DFT results

In5AlN4P2 [P3m1, trigonal], +2% uniaxial strain along [11-20], other dimensions held; AM05; density of states within about 0.4 eV of the Fermi level: 0.090 states/eV per atom
Ni3S [C2/m], at 10 GPa; optB88-vdW; density of states within about 0.2 eV of the Fermi level: 0.891 states/eV per atom
Ir2CoNiSi2 [P3m1, trigonal]; PET-OMat-S (machine-learned potential); elastic constant C44: 66.07 GPa; Poisson's ratio (Hill average): 0.405; longitudinal speed of sound in a polycrystal: 4.928 km/s; transverse speed of sound in a polycrystal: 1.971 km/s; elastic Debye temperature: 287.3 K
C5H4N2O2 [P21/m], at 1 GPa; rVV10; volume: 9.1 Å³ per atom; vs experiment: C5H4N2O2 (P21/m) at ambient pressure: volume 10.17 Å³/atom (293 K, diffraction)
TiNbCo2Cu [Pmc21]; DFT (r2SCAN); density of states within about 0.4 eV of the Fermi level: 0.776 states/eV per atom
Bi4As2O3 [P-3m1]; SevenNet-l3i5+D3(BJ) (machine-learned potential); elastic constant C44: 6.36 GPa; Poisson's ratio (Hill average): 0.466
La3Ni2N6 [I4/mmm]; vdW-DF-C09 (remark: doubtful: the average over energy may be far from the value at the Fermi level itself, and can even change the other way); density of states within about 0.4 eV of the Fermi level: 0.679 states/eV per atom
BTe [Fmm2], +3.38% shear strain between [010] and [100]; r2SCAN+rVV10 (remark: doubtful); electron effective mass: 0.36 electron masses
Pd4Ni [R-3m, rhombohedral], no spin; BEEF-vdW; volume: 14.9 Å³ per atom
ZrIr2Co [P4/mmm], -1.2% biaxial strain in the (100) plane; WC; mean Fermi velocity: 3.873 10⁵ m/s
Ca3CuN2O [P4/mmm, tetragonal]; SevenNet-l3i5 (machine-learned potential); volume: 15.4 Å³ per atom
Tl2HgSnS4 [C2, monoclinic], on the lattice of Cs2HgSnS4; DFT-PBEsol; hole mass (harmonic mean over directions): 1.072 m_e
Au2CdGeS4 [Pmn2_1, orthorhombic]; DFT (r2SCAN); onset of strong absorption (10 per μm): 2.656 eV; reflectance at 589 nm: 24.76 %; refractive index at 589 nm: 2.958; refractive index at 193 nm: 2.195; extinction coefficient at 193 nm: 1.660
dhcp Al, +0.75% biaxial strain in the (0001) plane; MS2; density of states within about 0.2 eV of the Fermi level: 0.395 states/eV per atom; mean Fermi velocity: 13.12 10⁵ m/s; energy relative to the unstrained cell: 1.116 meV/atom; mean in-plane stress, positive in tension: 1.262 GPa
L12 PtCu3; hybrid DFT (HSE06); calculated band gap: 0.00 eV; vs experiment: band gap 0 eV (ordered L1_2, metallic, no gap)
Li2HgSiS3Se [Cm, monoclinic]; DFT-PBEsol; volume: 21.0 Å³ per atom